Computed values

Pt4S7Se3Zr in P3m1, -0.8% (0001) biaxial strain
functional: r2SCAN+rVV10
remark: doubtful: the gap is so narrow that the bands may be crossed or inverted
computed band gap: 0.08 eV

Ag2AlTi3 in P4/mmm
functional: vdW-DF-cx
density of states within about 0.2 eV of the Fermi level: 1.154 states/eV per atom

Cu2NiSn in R3m, under 10 GPa
functional: DFT-PBEsol
density of states within about 0.2 eV of the Fermi level: 0.389 states/eV per atom

Ni3PtSe6 in R3
functional: MS1
remark: doubtful: it includes the strain energy of another functional's geometry
formation energy: -0.24 eV/atom

double perovskite Ba2LuO6Ru, relaxed from Fm-3m
functional: DFT-PBEsol
largest spin moment on one atom: 1.838 μB
experimental value: ordered moment 2.06 μB (powder, for Ru, neutron diffraction)

GaI4Na3 in I4/mmm, under uniaxial strain of +3% in the [110] direction
functional: AM05
volume: 35.0 Å³/atom

AgBr3ClFe in P1
functional: MACE-MPA-0 (machine-learned potential)
bulk modulus: 5 GPa

ordered Ga0.2In0.6Al0.2N in R3m
functional: DFT-PBEsol
remark: doubtful: the gap is so narrow that the bands may be crossed or inverted
computed band gap: 0.10 eV

ilmenite-type calcium stannate, -3% (0001) biaxial strain
functional: rigid-ion Morse (force field)
energy relative to the unstrained cell: 21.25 meV/atom
mean in-plane stress, positive in tension: -8.677 GPa

InAl2GaAs2P2 in Cm
functional: PET-MAD-S 1.6 (machine-learned potential)
formation energy: -0.52 eV/atom

ordered Sr0.5Ca0.5Cd2Al2N4 in P1
functional: SevenNet-0 (machine-learned potential)
volume: 14.0 Å³/atom

L12 Ir3V, under 2 GPa
functional: PET-OMAD-S (machine-learned potential)
volume: 13.6 Å³/atom
experimental value: Ir3V (Pm-3m) at ambient pressure: volume 13.85 Å³/atom (diffraction)

C2Hf3S2Sc in P3m1
functional: MACE-MPA-0 (machine-learned potential)
volume: 15.0 Å³/atom

Pt2Sn3Te10 in P-3m1
functional: HSE06+D3(BJ)
computed band gap: 0.00 eV

Ga3In3PSb5 in Pmm2, -3.6% (001) biaxial strain
functional: TM
density of states within about 0.4 eV of the Fermi level: 0.356 states/eV per atom

ThBi in P63/mmc
functional: DFT-PBEsol
volume: 33.9 Å³/atom

Zr2WSi2 in P4/mbm
functional: LAK
density of states within about 0.2 eV of the Fermi level: 0.299 states/eV per atom

B7NP6 in I-4m2
functional: AK13
remark: doubtful
mean electronic relative permittivity: 8.288
long-wavelength refractive index (mean over directions): 2.879

Al2RuTi in F-43m, (111) biaxial strain, ε_∥ = +2.25%, ε_⊥ = 0
functional: GW (G₀W₀@HSE06)
computed band gap: 0.41 eV

Ru3Ni3Ge2Si2 in Cm, -0.5% biaxial strain in the (010) plane
functional: hybrid DFT (HSE06)
volume: 13.5 Å³/atom

W2Pt4Ni3 in C2/m, +1.2% uniaxial strain along [100]
functional: PET-OMat-S (machine-learned potential)
energy relative to the unstrained cell: 1.328 meV/atom
uniaxial stress, positive in tension: 2.499 GPa

Fe3MnNiPd in Pm
functional: DFT-PBEsol
magnetic moment: 1.54 μB/atom

CoF2H4O2 in C2/m
functional: r2SCAN+rVV10
remark: doubtful
hole mass (harmonic mean over directions): 6.706 m_e

PtRu in Pm-3m
functional: r2SCAN-L
density of states within about 0.2 eV of the Fermi level: 1.461 states/eV per atom
mean Fermi velocity: 3.948 10⁵ m/s

CdHfSe4Zn in I-4
functional: PET-OMat-S (machine-learned potential)
lowest optical phonon at the zone centre (negative if imaginary): 49.27 cm⁻¹

SrIn2O4 (strontium indate) in R-3m
functional: HSE06+D3
bulk modulus: 107 GPa

BaVSbO6 in P312, on the lattice of BaTaSbO6
functional: DFT (r2SCAN)
onset of strong absorption (10 per μm): 2.709 eV
reflectance at 589 nm: 18.98 %
refractive index at 589 nm: 2.543
extinction coefficient at 589 nm: 0.035
refractive index at 193 nm: 1.589
extinction coefficient at 193 nm: 1.125

Fe2IrMn3Si6 in C2/m
functional: AM05
computed band gap: 0.00 eV

NbO6Pb2Y in C2/m, +1.6% (001) biaxial strain
functional: DFT (r2SCAN)
volume: 14.6 Å³/atom

ordered Sc3Sn0.5Ge0.5S2 in C2/m, under uniaxial strain of +2% in the [010] direction
functional: HISS
density of states within about 0.4 eV of the Fermi level: 0.381 states/eV per atom

C9H8BrNO in P-1
functional: rVV10
lowest optical phonon at the zone centre (negative if imaginary): 46.72 cm⁻¹

α-boron, +0.8% (11-20) biaxial strain
functional: hybrid DFT (HSE06)
strain normal to the (11-20) plane: -0.232 %